DFT (r2SCAN) run on Cd1 Ge2 Pd1 Y1 (F222) finished: density of states within about 0.4 eV of the Fermi level = 0.231 states/eV per atom
DFT (r2SCAN) run on Ca6 O8 Ti1 (Fm-3m) finished: calculated band gap = 3.98 eV
DFT (PBEsol) run on Ag1 La1 O1 Se1 (P4/nmm), uniaxial strain ∥ [001]: +2% (remark: doubtful) finished: mean electronic relative permittivity = 7.861, long-wavelength refractive index (mean over directions) = 2.804
DFT (LDA) run on CuPtAl2 (Pmmm) finished: volume = 13.4 Å³ per atom
DFT (PBEsol) run on Bi1 Cd4 P2 Rb1 (R-3m) finished: lowest optical phonon at the zone centre (negative if imaginary) = 25.45 cm⁻¹
HSE06+D3(BJ) run on Ga2Al2TeSe5 (Cm) finished: electron effective mass = 0.36 electron masses
DFT (r2SCAN) run on CaAgZn2 (R-3m) finished: volume = 21.3 Å³ per atom
CAM-B3LYP run on In5Al2P7 (R3m) finished: calculated band gap = 4.38 eV
DFT (r2SCAN) run on Pd6HfSn (Fm-3m) finished: formation energy = -0.68 eV per atom
PET-MAD-S 1.6 (machine-learned potential) run on Ge1 Li2 Te4 Zn1 (I-42m) finished: lowest optical phonon at the zone centre (negative if imaginary) = 59.09 cm⁻¹
SevenNet-l3i5 (machine-learned potential) run on Mo1 Ni6 Ru3 W2 (C2/m) finished: transverse speed of sound in a polycrystal = 2.510 km/s, elastic Debye temperature = 359.1 K
rVV10 run on TiW3S5Te3 (P3m1) finished: lowest optical phonon at the zone centre (negative if imaginary) = 14.59 cm⁻¹
OFR2 run on monoclinic HfO2 (P21/c), +3% uniaxial strain along [001] finished: energy relative to the unstrained cell = 6.538 meV/atom, uniaxial stress, positive in tension = 6.941 GPa
hybrid DFT (HSE06) run on RbYS2 (R3m) finished: calculated smallest direct gap = 4.089 eV
hybrid DFT (HSE06) run on Ta2P3 (P-6m2) finished: elastic constant C33 = 444.8 GPa, elastic constant C44 = 108.6 GPa, Poisson's ratio (Hill average) = 0.264, longitudinal speed of sound in a polycrystal = 5.554 km/s, transverse speed of sound in a polycrystal = 3.145 km/s, elastic Debye temperature = 407.6 K
hybrid DFT (HSE06) run on Al1 As1 Ga2 Sb2 (P3m1) (remark: without LO-TO splitting) finished: highest zone-center phonon = 337 cm⁻¹
DFT (PBEsol) run on Au2NiGa (P4/mmm) (remark: without LO-TO splitting) finished: highest zone-center phonon = 201 cm⁻¹
SevenNet-l3i5 (machine-learned potential) run on As1 La2 Te1 (R-3m) finished: volume = 32.3 Å³ per atom
rigid-ion Morse (force field) run on SiO2 (silicon(IV) oxide) (P1) finished: volume = 17.9 Å³ per atom; vs experiment: volume 14.74 Å³/atom (diffraction)
DFT (r2SCAN) run on Bi3 Fe1 O1 (Pm-3m) (remark: not the ground state) finished: volume = 23.2 Å³ per atom
MACE-MPA-0 (machine-learned potential) run on Co4 Fe1 Ge3 (P4/mmm) finished: formation energy = -0.07 eV per atom
HSE03 run on Mn2B (dimanganese boride) (I4/mcm) finished: calculated band gap = 0.00 eV; vs experiment: Mn2B (phase not stated): band gap 0 eV (a metal, no gap)
hybrid DFT (HSE06) run on PbTiO3 (lead(II) titanate) (Imma) finished: volume = 12.1 Å³ per atom; vs experiment: PbTiO3 (P4mm): volume 12.63 Å³/atom (diffraction)
PET-OMAD-S (machine-learned potential) run on AgAlS2 (silver thioaluminate) (P3m1), biaxial ε_∥ = -0.5%, (10-10) plane finished: energy relative to the unstrained cell = 0.460 meV/atom, mean in-plane stress, positive in tension = -0.837 GPa
DFT (r2SCAN) run on Br2 Cl4 Rb2 Ti1 (I4/mmm), (001) in-plane biaxial strain of +2.4%, no out-of-plane cell relaxation finished: lowest optical phonon at the zone centre (negative if imaginary) = 17.14 cm⁻¹
SevenNet-0 (machine-learned potential) run on Br1 Cl3 Cs2 Sn1 (I4mm) finished: shear modulus (Hill average) = 3.19 GPa, Young's modulus (Hill average) = 8.85 GPa, elastic constant C11 = 27.16 GPa, elastic constant C12 = 6.21 GPa, elastic constant C13 = 7.24 GPa, elastic constant C33 = 20.53 GPa
PET-MAD-S 1.6 (machine-learned potential) run on Al1 B3 Ga1 N5 (R3m) finished: shear modulus (Hill average) = 171.1 GPa, Young's modulus (Hill average) = 425.9 GPa, elastic constant C11 = 498.5 GPa, elastic constant C12 = 176.8 GPa, elastic constant C13 = 99.18 GPa, elastic constant C33 = 776.1 GPa
DFT (r2SCAN) run on Mg2SiTe4 (I-42m) (remark: without LO-TO splitting) finished: highest zone-center phonon = 365 cm⁻¹
PET-OMat-S (machine-learned potential) run on Cl1 F1 Sn1 (P4/nmm) finished: lowest optical phonon at the zone centre (negative if imaginary) = -71.98 cm⁻¹
optB88-vdW run on PbSnO3 (lead metastannate) (R-3) (remark: doubtful: it relaxed to a cell whose proportions differ from the given one's by over 8%) finished: calculated band gap = 2.61 eV; vs experiment: PbSnO3 (Fd-3m): band gap 2.8 eV (powder, UV-vis diffuse reflectance)
MACE-MPA-0 (machine-learned potential) run on Be1 Cd2 Mg1 Se4 (P-42m) finished: elastic constant C44 = 26.05 GPa, highest zone-centre vibration of the computed cell = 406.5 cm⁻¹, Poisson's ratio (Hill average) = 0.326, longitudinal speed of sound in a polycrystal = 4.008 km/s, transverse speed of sound in a polycrystal = 2.035 km/s, elastic Debye temperature = 230.3 K
DFT (PBEsol) run on Au1 Ba2 Cu1 (P6_3/mmc), uniaxial strain ∥ [1-100]: +0.75% finished: lowest optical phonon at the zone centre (negative if imaginary) = 11.93 cm⁻¹